Computed values

DFT-PBEsol run on La-Cu-Ga compound LaCu2Ga [P6_3/mmc] finished: atomic volume = 18.9 Å³/atom
DFT-PBEsol run on Co-Pd-Pt compound Co3PdPt2 [Amm2], ferromagnetic finished: atomic volume = 12.9 Å³/atom
SG4 run on ScInSe2 (scandium indium selenide) [P-3m1] finished: atomic volume = 24.4 Å³/atom
MACE-MPA-0 (machine-learned potential) run on Ga6AlSb6As [R3m], at 2 GPa finished: atomic volume = 27.9 Å³/atom
PET-OMAD-S (machine-learned potential) run on SrMgSn2Se4 (strontium magnesium tin selenide) [Cmmm], (100) plane strained biaxially by -1.5% finished: atomic volume = 25.1 Å³/atom
MACE-MPA-0 (machine-learned potential) run on La2InTe (lanthanum indium telluride) [R-3m], C2/m-type ordering finished: atomic volume = 34.9 Å³/atom
PET-OMAD-S (machine-learned potential) run on Ca3Ti2O7 [Cmc21], at 20 GPa finished: atomic volume = 10.6 Å³/atom
TPSSh run on Li2AgNaRb4Te4 [I-42m] finished: atomic volume = 34.3 Å³/atom
HSE06+D3 run on AlGa7TeSe7 [P3m1], ε_[1-100] = -1%, uniaxial finished: atomic volume = 25.7 Å³/atom
DFT (r2SCAN) run on Co-Sn-Al compound Co7SnAl4 [P-3m1] (remark: doubtful) finished: atomic volume = 12.4 Å³/atom
DFT-PBEsol run on CaCrO4 (calcium chromium oxide) [Imma] finished: atomic volume = 13.8 Å³/atom; vs experimental value: CaCrO4 (I41/amd): volume 13.89 Å³/atom (diffraction)
SOGGA run on TlPtBiO6 [P312], -0.8% biaxial strain in the (10-10) plane finished: atomic volume = 13.0 Å³/atom
r2SCAN+rVV10 run on PtC (platinum carbide) [R-3m] finished: atomic volume = 12.0 Å³/atom
DFT (r2SCAN) run on Ir-Rh-Al-Ga compound Ir2Rh4Al3Ga3 [Pmmm] finished: atomic volume = 13.4 Å³/atom
DFT-PBEsol run on InGa4As5 (indium gallium arsenide) [Cm] finished: atomic volume = 23.7 Å³/atom
r2SCAN+D3(BJ) run on NbZr2Ru4Ge2Si2 [Immm] finished: atomic volume = 15.5 Å³/atom